orthorhombic BaSi2 / LDA (remark: doubtful: it includes the strain energy of another functional's geometry) / E_form: -0.4 eV atom⁻¹ [measured: formation enthalpy -140 kJ/mol, or -0.484 eV/atom (powder, Knudsen effusion vapour pressures)]